Computed values

- PdCrO2 in C2/m, +3% [010] uniaxial strain: GGA-PBE magnetization M 0.00 μB/atom
- cubic perovskite BaRuO3 in Pm-3m: GGA-PBEsol bulk modulus B0 172 GPa
- In4P3As in Cm: RPBE+D3 calculated band gap 0.43 eV
- Rh3Co7 in P3m1, (0001) biaxial strain, ε = -2%: GGA-PBEsol lattice strain perpendicular to the (0001) planes 1.233 %
- InGaSb2 in P3m1: GGA-PBE volumetric mass density 5.357 g cm⁻³, mean NN distance 2.742 Å, cell length a 4.529 Å, c lattice constant 7.470 Å, average Sb-site bond length (4 nearest neighbors) 2.784 Å
- sphalerite ZnSe: Stillinger-Weber (force field) bulk modulus B0 63 GPa [measured: bulk modulus = 62.4 GPa (zincblende)]
- Mg2Cu2S3Se in P3m1: GGA-PBEsol volume per atom 20.4 Å3/atom
- Ga2AlPAs2 in P3m1, (0001) biaxial strain, ε = -0.5%: GFN1-xTB (tight binding) strain energy Es 0.389 meV/atom, mean biaxial stress (tension positive) -0.603 GPa
- Tl4V2O7 in P-3m1, +2% [1-100] uniaxial strain: r²SCAN hole eff. mass (directional harmonic avg.) 0.726 m0
- In2Ga2As3Sb in R3m: WC volume per atom 27.5 Å3/atom
- KInBr2 in P-3m1: GGA-PBE Hill shear modulus 6.06 GPa, VRH-averaged elastic modulus E 16.04 GPa, elastic constant C11 20.21 GPa, elastic constant C12 11.76 GPa, elastic constant C13 11.40 GPa
- AgInAsCl in I212121: PET-OMat-S (machine-learned potential) enthalpy of formation -0.35 eV per atom
- ZrMoN2 in P-3m1: RPBE electronic density of states near the Fermi level (within about 0.2 eV) 0.332 states/eV per atom, mean Fermi speed 3.418 10⁵ m/s
- SnGe5C2 in P3m1: PET-OMat-S (machine-learned potential) (remark: doubtful: it includes the strain energy of another functional's geometry) enthalpy of formation 0.53 eV per atom
- Ge5Si in Imm2: GGA-PBEsol (remark: doubtful) effective mass of electrons 0.12 m0
- 4H-Ge: GFN1-xTB (tight binding) energy per atom referenced to the P43212 structure -148.1 meV/atom
- SnCdSe2, two-dimensional crystal, +0.75% uniaxial strain along the shortest lattice vector: HSE06@PBE calculated direct gap Eg,dir 2.307 eV
- PtPdNi2Ge4 in Pm, -0.75% [010] uniaxial strain: PET-OMat-S (machine-learned potential) volume per atom 15.2 Å3/atom
- Sc3Mn2OsSi3 in Amm2: GGA-PBE enthalpy of formation -0.66 eV per atom
- Ge3Si in R3m: Tersoff (force field) volume per atom 21.9 Å3/atom
- MgSc6HfO12 in C2, (001) biaxial strain, ε = -0.5%: GGA-PBE strain energy Es 0.444 meV/atom, mean biaxial stress (tension positive) -0.889 GPa
- LiCa2ReO6 in Fm-3m: r²SCAN bulk modulus B0 114 GPa
- Sn2Bi2SeTe4 in Cm: GGA-PBE volume per atom 35.4 Å3/atom
- GeSi5C5Sn in Cm: PW91 (remark: doubtful) electronic density of states near the Fermi level (within about 0.4 eV) 0.086 states/eV per atom
- BeAl in P-6m2, P = 8 GPa: DFT-LDA volume per atom 11.4 Å3/atom
- NaCl-type InP: GGA-PBE electronic density of states near the Fermi level (within about 0.2 eV) 0.523 states/eV per atom, mean Fermi speed 7.259 10⁵ m/s
- Ru4Co in P-3m1: PET-OMat-S (machine-learned potential) minimum optical phonon frequency ω_min at the Γ point (imaginary modes negative) 49.89 cm^-1
- GaScN2 in P3m1: GGA-PBEsol calculated direct gap Eg,dir 2.131 eV
- LaHg2 in P6/mmm, (0001) biaxial strain, ε = -3%: GGA-PBEsol minimum optical phonon frequency ω_min at the Γ point (imaginary modes negative) 46.36 cm^-1
- half-Heusler YPdBi in F-43m: r²SCAN volume per atom 24.9 Å3/atom
- Fe3GaN in Pm-3m: GGA-PBEsol cell length a 3.731 Å, volumetric mass density 8.032 g cm⁻³, mean NN distance 2.020 Å [measured: a = 3.797 Å (powder, X-ray diffraction)]
- Ga4AlAs5 in Imm2, +0.75% [010] uniaxial strain: PBE0@PBE calculated direct gap Eg,dir 2.028 eV [measured: Al0.2Ga0.8As (alloy, F-43m): band gap = 1.76 eV (film, low temperature, -400 mV bias, photocurrent onset)]